First-principles data

Q: What does r²SCAN give for beta-moly disilicide (P6_222, hexagonal)?
A: The rms vibrational amplitude of molybdenum in the c direction at 298 K is 0.048 Å, the u_rms,⊥c(Mo, 298 K) is 0.046 Å, the rms vibrational amplitude of silicon in the c direction at 298 K is 0.060 Å and the u_rms,⊥c(Si, 298 K) is 0.062 Å.

Q: What does r²SCAN give for MgMnCr4Se8 (F-43m, cubic) (at 300 K)?
A: The phonon frequency below which 50% of the heat is carried for a grain size of 100 nm is 59 1/cm and the phonon frequency below which 90% of the heat is carried for a grain size of 100 nm is 124 1/cm.

Task: estimate the r2SCAN + spin-orbit coupling result for conduction electrons in Rh3InPbS2 (R-3m, rhombohedral) (remark: The undoped crystal's own electrons and holes change the coefficient by 10 μV/K or more up to 10²¹ per cm³ at 300 K, up to 10²¹ at 600 K and up to 10²¹ at 900 K, and the second set's often at heavier doping and lower temperature too. Those values hang on the overlap, and on giving electrons and holes the same relaxation time. r2SCAN can close a real gap. HSE06 gives these bands no gap).
Answer: S (300 K, doping 1e+18 cm⁻³) -15 uV/K, S (300 K, doping 1e+19 cm⁻³) -15 uV/K, S (300 K, doping 1e+20 cm⁻³) -16 uV/K and S (300 K, doping 1e+21 cm⁻³) -16 uV/K

Q: What does r2SCAN+rVV10 give for CaLaAsTe (R3m) (at 600 K)?
A: The κ_lat (a axis) is 2.9 W/(m K), the b-axis lattice thermal conductivity is 2.9 W/(m K) and the c-axis phonon thermal conductivity k_ph is 2.2 W/(m K).

Task: estimate the HSE06 + spin-orbit coupling result for mobile holes (h⁺) in K2SiP2 (Ibam, orthorhombic).
Answer: peak relaxation-time-normalized power factor at 300 K 10 ×10¹⁰ W/(m K² s), peak relaxation-time-normalized power factor at 600 K 22 ×10¹⁰ W/(m K² s) and peak relaxation-time-normalized power factor at 900 K 30 ×10¹⁰ W/(m K² s)

Task: estimate the r²SCAN result for Y(SeO4)F (C2/m, monoclinic).
Answer: highest longitudinal-optic (LO) polar mode frequency 1021 1/cm

Q: What does HSE06 + spin-orbit coupling give for holes in Mg2HgS3 (Fdd2)?
A: The S (600 K, doping 1e+18 cm⁻³) is 706 uV/K, the S (600 K, doping 1e+19 cm⁻³) is 508 uV/K, the S (600 K, doping 1e+20 cm⁻³) is 312 uV/K and the S (600 K, doping 1e+21 cm⁻³) is 134 uV/K.

Task: estimate the r2SCAN+rVV10 result for Y3N2 (R-3m).
Answer: distance between the nearest yttrium and nitrogen atoms 2.38 Å

Q: What does r2SCAN+rVV10 give for Ba2GeTe2Se2 (P2_1/m, monoclinic) (at 300 K)?
A: The phonon frequency below which 50% of the heat is carried for a grain size of 100 nm is 31 1/cm and the phonon frequency below which 90% of the heat is carried for a grain size of 100 nm is 88 1/cm.

Task: estimate the r2SCAN + spin-orbit coupling result for mobile holes (h⁺) in GaGeS (R-3m, rhombohedral) (remark: The undoped crystal's own electrons and holes change the coefficient by 10 μV/K or more up to 10¹⁸ per cm³ at 600 K and up to 10¹⁹ at 900 K, and the second set's often at heavier doping and lower temperature too. Those values, of which some even have their sign reversed, hang on the gap, and on giving electrons and holes the same relaxation time. r2SCAN usually makes a gap too narrow. HSE06 gives these bands a gap of 0.67 eV).
Answer: S (600 K, doping 1e+18 cm⁻³) 201 uV/K, S (600 K, doping 1e+19 cm⁻³) 286 uV/K and S (600 K, doping 1e+20 cm⁻³) 131 uV/K

Q: What does r²SCAN give for hexagonal gadolinium sesquioxide?
A: The pressure coefficient dω/dp of the highest optical phonon is 3.5 cm-1/GPa, the Grüneisen parameter of the highest-frequency mode is 1.03, the lowest Grüneisen parameter among modes from 50 cm-1 upward is 0.85 and the bulk modulus is 140 GPa.
As measured, Gd2O3 (Ia-3) has a bulk modulus of 125 GPa (powder, equation of state).

Q: What does r²SCAN give for scandium sesquioxide (R-3c, rhombohedral) (at 300 K)?
A: The lattice component of thermal conductivity (κ_l) is 16 W/(m K), the lattice thermal conductivity without isotope scattering is 16 W/(m K), the phonon thermal conductivity for a grain size of 100 nm is 9.3 W/(m K), the phononic thermal diffusivity is 5.7 mm²/s, the isochoric heat capacity Cv is 2.71 MJ/(m³ K) and the mode-heat-capacity-weighted average anharmonic linewidth as a percentage of frequency is 1.4.
Measurements on Sc2O3 (Ia-3) find a thermal conductivity of 17 W/(m K) (polycrystal, 300 K).

Q: What does r²SCAN give for CaZn2Si2O7·H2O (Aea2, orthorhombic) (remark: signs depend on the cell's orientation)?
A: The piezoelectric tensor component e15 is 0.50 C/m2, the piezoelectric tensor component e24 is 0.03 C/m2, the piezoelectric tensor component e31 is 0.04 C/m2, the piezoelectric tensor component e32 is -0.40 C/m2 and the piezoelectric tensor component e33 is -0.25 C/m2.

Q: What does HSE give for HgCdS2 (Pna2_1, orthorhombic)?
A: The clamped-ion dielectric permittivity ε(∞) is 6.22, the n is 2.49, the optical anisotropy Δn is 0.014, the normal-incidence reflectivity from ε_∞ is 0.183 and the α_el is 15.4 Å³ per formula unit.

Task: estimate the r2SCAN+U and HSE06 result for Cs2KMnF6 (I4/mmm, tetragonal).
Answer: strongest IR peak position 544 1/cm, absolute infrared intensity of the most intense band 926 km/mol, summed IR intensity ΣI_IR 1994 km/mol and highest longitudinal-optic (LO) polar mode frequency 597 1/cm

Q: What does HSE06 + spin-orbit coupling give for mobile holes (h⁺) in bismuth diselenide (C2/m, monoclinic)?
A: The peak relaxation-time-normalized power factor at 300 K is 11 ×10¹⁰ W/(m K² s), the peak relaxation-time-normalized power factor at 600 K is 31 ×10¹⁰ W/(m K² s) and the peak relaxation-time-normalized power factor at 900 K is 50 ×10¹⁰ W/(m K² s).